According to rSCAN, a Pb dopant on a Ga site in GaAlO₃ [#161] (1/8 substitution) has a theoretical widest gap near the Fermi level of 1.783 eV and a theoretical gap between filled and empty levels of 0.263 eV. Experimentally, GaAlO3 (alloy, R-3c) has a band gap of 6.45 eV (film, XPS energy-loss onset). At the SCAN level, TiNbCN [#156] shows a density of states within about 0.4 eV of the Fermi level of 0.265 states/eV per atom. At the DFT (LDA) level, a neutral Cl-on-Br antisite defect in Na₃Cl₂Br [#187] (24-atom supercell, elemental reference states) (remark: doubtful: it includes the strain energy of another functional's geometry) shows a formation energy of -0.20 eV. At the DFT-PBE level, a vanadium dopant on a Hf site (site 3 of 3) in ordered Hf₁.₅Zr₁.₅N₂O₃ [#8] (16.7% V substitution) shows a net spin moment of the cell of 1 μB and a largest spin moment on one atom of 0.795 μB. At the PBEsol+D3(BJ) level, cubic Mg₂Ge(111) (7.4 Å thin film) shows a surface energy of 1.00 J/m2. At the LAK level, a 2D slab of InSbSe₃ shows an ionization energy of 5.47 eV. According to HSEsol, BaAg₂SnS₄(010) [#23] (7.1 Å thin film) has an ionization energy of 6.44 eV. At the DFT-PBEsol level, N substituting for C in Hf2CO [R-3m] (25% N) shows a lattice constant a of 3.214 Å, a lattice constant c of 15.77 Å, a mean distance from the doped site to its 6 nearest neighbours of 2.222 Å and a change in volume per atom of -1.067 %.